First-principles data

Q: What does DFT-PBE give for the rutile MoO<sub>2</sub>(001) surface (6.4 Å film) (remark: doubtful: a missing or small moment may come from starting with too little spin, or none)?
A: The surface energy is 0.98 J/m².

Q: What does DFT (r2SCAN) give for monoclinic SnGe<sub>2</sub>O<sub>6</sub> (C2/c)?
A: The lattice constant a is 9.998 Å, the lattice constant b is 9.057 Å, the lattice constant c is 5.605 Å, the density is 4.997 g/cm³, the mean distance to the nearest neighbour is 1.769 Å and the β of the conventional cell is 109.5 °.

Q: What does DFT-PBE give for LTO La<sub>2</sub>CuO<sub>4</sub>?
A: The lattice constant a is 5.342 Å, the lattice constant b is 13.15 Å and the lattice constant c is 5.579 Å.
Measurements on it find a = 5.356 Å (X-ray powder diffraction, on the paper's own axes).

Task: estimate the DFT-PBEsol result for Cd3F2BrCl3 (Fmm2).
Answer: highest zone-centre vibration of the computed cell 483.6 cm⁻¹